Calculated properties

Task: estimate the GGA-PBEsol result for sodium niobium oxide (NaNbO2) [P63/mmc].
Answer: density 5.576 g/cm³, mean distance to the nearest neighbour 2.195 Å, lattice constant a 2.930 Å, lattice constant c 11.85 Å and mean distance from the O site to its 6 nearest neighbours 2.252 Å
As measured, NaNbO2 (P63/mmc) has a = 2.955, c = 11.647 Å (diffraction).

Q: What does DSH give for rubidium titanium chloride (Rb2TiCl6) [R-3] (constrained to the Rb2ZrCl6 lattice)?
A: The calculated smallest direct gap is 5.769 eV.

Q: What does DFT-LDA give for barium cadmium telluride (BaCd3Te4) [P4/mmm]?
A: The density of states within about 0.2 eV of the Fermi level is 0.484 states/eV per atom.

Q: What does r²SCAN give for the Y-Ni-Mg compound Y2NiMg [P4/mmm] (remark: doubtful)?
A: The mean Fermi velocity is 4.173 10⁵ m/s.

Task: estimate the r²SCAN result for Ba2Ca2SiGeSe8 [Pm] (remark: without LO-TO splitting).
Answer: highest zone-center phonon frequency 446 cm⁻¹

Q: What does r²SCAN give for sodium scandium silver chloride (NaScAg2Cl6) [R3] (biaxially strained by +1.5% in the (0001) plane)?
A: The energy relative to the unstrained cell is 1.568 meV/atom and the mean in-plane stress, positive in tension is 0.705 GPa.

Q: What does GGA-PBEsol give for lithium vanadium telluride (LiVTe2) [P63/mmc]?
A: The formation energy is -0.55 eV per atom.

Task: estimate the r2SCAN+D3(BJ)-ATM result for HgCuAgSiSe4 [I-4].
Answer: volume 23.8 Å³ per atom

Q: What does r²SCAN give for YTiO [P4/nmm] (remark: without LO-TO splitting)?
A: The highest zone-center phonon frequency is 352 cm⁻¹.

Task: estimate the DFT-LDA result for MgBeSn2As4 [I-4] (remark: doubtful: it includes the strain energy of another functional's geometry).
Answer: formation energy -0.20 eV per atom

Q: What does MACE-MPA-0 (machine-learned potential) give for the Au-Ag compound AuAg4 [Immm]?
A: The bulk modulus is 90 GPa.

Task: estimate the HSE result for the V-Ag compound VAg [P4/nmm].
Answer: formation energy 0.26 eV per atom

Q: What does HSE give for lithium tantalum bismuth oxide (Li2TaBiO6) [R3]?
A: The calculated smallest direct gap is 3.473 eV.

Task: estimate the PBE0 result for rubidium potassium sodium arsenide (RbKNaAs) [F-43m].
Answer: calculated band gap 1.79 eV

Task: estimate the PBEsol+DMFT result for Cs2KCoH6 [Fm-3m].
Answer: largest lasting moment of a d shell in the paramagnet 0.000 μB and largest instantaneous moment of a d shell 1.188 μB

Task: estimate the PET-MAD-S 1.6 (machine-learned potential) result for SnPb4S4Se [R-3m] (biaxially strained by +2% in the (0001) plane) (remark: without LO-TO splitting).
Answer: highest zone-center phonon frequency 244 cm⁻¹

Q: What does HSE give for tantalum ruthenium vanadium nitride (TaRuVN3) [P3]?
A: The density of states within about 0.4 eV of the Fermi level is 0.291 states/eV per atom.

Q: What does r2SCAN+rVV10 give for PtHf3S3Se5 [P3m1] (biaxially strained by -1% in the (0001) plane)?
A: The lattice constant a is 3.650 Å, the lattice constant c is 23.79 Å, the density is 7.390 g/cm³, the mean distance to the nearest neighbour is 2.561 Å, the shortest distance from Se to its first shell of neighbours is 2.487 Å and the longest distance from Se to its first shell of neighbours is 2.662 Å.

Task: estimate the GGA-PBEsol result for YSc2In2N5 [C2/m].
Answer: calculated band gap 1.35 eV

Task: estimate the optB88-vdW result for the Nb-Au compound Nb7Au [P4/mmm] (P = 8 GPa).
Answer: volume 17.4 Å³ per atom

Task: estimate the DFT-LDA result for Sn3AsO4F3 [R3] (remark: doubtful).
Answer: hole mass (harmonic mean over directions) 3.829 m_e

Q: What does PBEsol+D3(BJ) give for lead chloride (PbCl4) [I-42m] (P = 3 GPa) (remark: without LO-TO splitting)?
A: The highest zone-center phonon frequency is 337 cm⁻¹.

Q: What does r²SCAN give for SnCoLiNaO4 [P2/m] (remark: doubtful: the cell and its end members may not have kept one structure)?
A: The energy of mixing from Na2CoSnO4 and Li2CoSnO4 in the P2/m structure is 33.05 meV/atom.

Q: What does PET-OMAD-S+D3(BJ) (machine-learned potential) give for AgCuCdGeSe4 [I-4]?
A: The elastic constant C44 is 24.82 GPa, the Poisson's ratio (Hill average) is 0.380, the longitudinal speed of sound in a polycrystal is 3.827 km/s, the transverse speed of sound in a polycrystal is 1.683 km/s and the elastic Debye temperature is 198.2 K.